We ran rev-vdW-DF2 on SnPtSe$_{4}$ in C2/m and found that its E$_{form}$ is -0.38 eV/atom.
When GaFeTa$_{2}$O$_{8}$ in Cm is calculated with HSE06 hybrid DFT, the E$_{form}$ is -2.52 eV/atom.
We ran DFT (PBEsol) on La3Cu2 in I4/mmm and found that its E$_{form}$ is -0.06 eV/atom.
When Zr3MoC4 in I4/mmm is calculated with RPA@r²SCAN, the E$_{form}$ is -0.72 eV/atom.
We ran PET-OMat-S (machine-learned potential) on Co$_{2}$PdSi$_{2}$ in P4/mbm and found that its E$_{form}$ is -0.53 eV/atom.
When Ir$_{3}$Ga in Fm$\bar{3}$m is calculated with DFT-LDA (remark: doubtful: it includes the strain energy of another functional's geometry), the E$_{form}$ is 0.26 eV/atom.
We ran r2SCAN meta-GGA on Fe$_{3}$Cu in Fm$\bar{3}$m (remark: doubtful: it includes the strain energy of another functional's geometry) and found that its E$_{form}$ is 0.16 eV/atom.
When ScNi6Bi in P4/mmm is calculated with DFT (PBEsol), the E$_{form}$ is -0.16 eV/atom.
When Nb2WVS8 in Cmmm is calculated with AM05 (remark: doubtful: it includes the strain energy of another functional's geometry), the E$_{form}$ is -0.65 eV/atom.
When La4ZrN5 in I4/m is calculated with r²SCAN+SOC, the E$_{form}$ is -1.59 eV/atom.
When PtAuSn6 in R-3 is calculated with PET-OMAD-S (machine-learned potential), the E$_{form}$ is -0.17 eV/atom.
When Cu$_{12}$InSn$_{2}$ in I4/m is calculated with DFT (PBEsol), the E$_{form}$ is 0.01 eV/atom.
When SbNbO$_{4}$ in Cmc2$_{1}$ is calculated with r2SCAN meta-GGA, the E$_{form}$ is -2.31 eV/atom.
When C$_{6}$H$_{8}$FNS$_{2}$ in P4$_{1}$ is calculated with DFT-LDA (remark: doubtful: it includes the strain energy of another functional's geometry), the E$_{form}$ is -0.20 eV/atom.
When NdScAs in I4/mmm is calculated with SevenNet-l3i5 (machine-learned potential), the E$_{form}$ is -1.00 eV/atom.
When IrGe in P63/mmc is calculated with RPA@r²SCAN, the E$_{form}$ is -0.25 eV/atom. Experiment gives IrGe (Pnma) a formation enthalpy of -66.2 kJ/mol (by direct synthesis calorimetry).
When InAl$_{2}$P$_{2}$Sb in Cm is calculated with vdW-DF-cx (remark: doubtful: it includes the strain energy of another functional's geometry), the E$_{form}$ is -0.31 eV/atom.
We ran mBEEF on Mn$_{3}$PtN in P$\bar{4}$m2 (remark: doubtful: it includes the strain energy of another functional's geometry) and found that its E$_{form}$ is -0.57 eV/atom.
We ran optB88-vdW on Ni$_{4}$BPb in P4/mmm and found that its E$_{form}$ is 0.07 eV/atom.
When Al4CN2O in I-42m is calculated with DFT (PBEsol), the E$_{form}$ is -1.38 eV/atom.
We ran WC on Ag$_{5}$SbO$_{4}$S in P4/nmm (remark: doubtful: it includes the strain energy of another functional's geometry) and found that its E$_{form}$ is -0.35 eV/atom.
We ran DFT-LDA on W$_{2}$TiSe$_{4}$Te$_{2}$ in P3m1 (remark: doubtful: it includes the strain energy of another functional's geometry) and found that its E$_{form}$ is -0.54 eV/atom.
We ran DFT-LDA on CoAu$_{3}$Ta$_{4}$ in P$\bar{3}$m1 and found that its E$_{form}$ is 0.43 eV/atom.
We ran SevenNet-l3i5 (machine-learned potential) on Na2BeGeP2 in P3m1 and found that its E$_{form}$ is -0.38 eV/atom.
When Ca$_{2}$N$_{2}$S in C2/c is calculated with PET-OMat-S (machine-learned potential), the E$_{form}$ is -1.17 eV/atom.
When MnFeNi$_{4}$ in Pmmm is calculated with DFT (PBEsol), the E$_{form}$ is -0.02 eV/atom.
We ran r2SCAN meta-GGA on Ca2Nb2O7 in P21 and found that its E$_{form}$ is -3.20 eV/atom. Measurements on it find a formation enthalpy of -3346 kJ/mol (298.15 K).
We ran BEEF-vdW on ordered Cd$_{0.375}$Mg$_{0.625}$Te in R3m (remark: doubtful: it includes the strain energy of another functional's geometry) and found that its E$_{form}$ is -0.72 eV/atom.
We ran r2SCAN meta-GGA on Mg$_{2}$Zn$_{2}$S$_{3}$Te in Pmmm and found that its E$_{form}$ is -0.97 eV/atom.
We ran DFT-LDA on ordered Sc$_{2}$S$_{0.5}$Se$_{2.5}$ in C2/m (remark: doubtful: it includes the strain energy of another functional's geometry) and found that its E$_{form}$ is -1.71 eV/atom.
We ran mBEEF on Al$_{7}$P$_{6}$Sb in R3m (remark: doubtful: it includes the strain energy of another functional's geometry) and found that its E$_{form}$ is -0.66 eV/atom.
We ran DFT (PBEsol) on Ba4SSe3 in R-3m and found that its E$_{form}$ is -2.09 eV/atom.